Crystal	Symmetry	Case	Method	Remark	Result	measured
rhodochrosite (MnCO3)	-	-	LAK	-	isotropic modulus of rigidity 47.5 GPa; isotropic Young's modulus 125 GPa; isotropic transverse contraction ratio 0.315; C11 217 GPa; C12 92.3 GPa; C13 76.3 GPa	C11 224 GPa (Brillouin scattering), C12 93 GPa (Brillouin scattering), C13 76 GPa (Brillouin scattering)
hexagonal ReB2	P63/mmc	-	BEEF-vdW	-	B0 335 GPa	bulk modulus 334 GPa
WOF4	P-1, #2	-	PBE0	it relaxed far from the starting structure	ΔEf -2.6 eV atom⁻¹	WOF4 (C2/m): formation enthalpy -1407 kJ/mol (298 K)
Na2CdGe2Se6	Cc	-	optB88-vdW	-	cell volume per atom 28 Å^3/atom	volume 27.11 Å³/atom (296 K, diffraction)
BaMnO3	P6_3mc, #186	-	PBEsol, harmonic, on the crystal relaxed again in that	-	highest phonon frequency as q → 0 including the nonanalytic term 678 1/cm	-
Ni2Mo3O8	P63mc	-	vdW-DF2	-	cell volume per atom 12 Å^3/atom	-
YAu2	I4/mmm	-	r²SCAN, corrected for spin-orbit coupling	-	ΔEf -0.9 eV atom⁻¹	formation enthalpy -253.8 kJ/mol (high-temperature direct synthesis calorimetry)
Rh2VSn	I4/mmm, #139	-	r²SCAN+D3	-	unit-cell parameter a 4.092 Å; c-axis lattice parameter 7.162 Å	a = 4.062, c = 7.291 Å (diffraction)
sylvanite AgAuTe4	-	-	r²SCAN+D4	-	unit-cell parameter a 8.947 Å; unit-cell edge length b 4.545 Å; c-axis lattice parameter 10.210 Å; angle β between lattice vectors a and c 123.99 deg	b = 4.478 Å (X-ray structure refinement, on the paper's own axes)
orthorhombic Ag2CrO4	-	-	vdW-DF2	-	unit-cell parameter a 10.406 Å; unit-cell edge length b 7.132 Å; c-axis lattice parameter 5.792 Å	a = 10.063, b = 7.029, c = 5.54 Å (diffraction, on the paper's own axes)
CdP4	P2_1/c, #14	-	AM05	-	unit-cell parameter a 5.244 Å; unit-cell edge length b 5.124 Å; c-axis lattice parameter 7.612 Å; angle β between lattice vectors a and c 99.32 deg	a = 5.27, b = 5.19, c = 7.66 Å (X-ray diffraction, on the paper's own axes)
orthorhombic BiNbO4	-	-	r²SCANh	-	calculated energy band gap 4.3 eV	band gap 3.08 eV (powder, diffuse reflectance)
delafossite CuInO2	-	-	optB88-vdW	-	cell volume per atom 14 Å^3/atom	volume 13.60 Å³/atom (diffraction)
tongbaite (Cr3C2)	-	-	optB88-vdW	-	unit-cell parameter a 5.483 Å; unit-cell edge length b 2.794 Å; c-axis lattice parameter 11.449 Å	a = 5.533, b = 2.829, c = 11.472 Å (diffraction, on the paper's own axes)
apatite Ca5(PO4)3F	-	-	optB88-vdW	-	cell volume per atom 12 Å^3/atom	volume 12.51 Å³/atom (diffraction)
Zn2Mo3O8	P6_3mc, #186	geometry optimized at the r²SCAN+U level	G0W0 from PBE	-	calculated energy band gap 2.7 eV	band gap 1.55 eV (single crystal, photoelectrochemical photocurrent spectrum)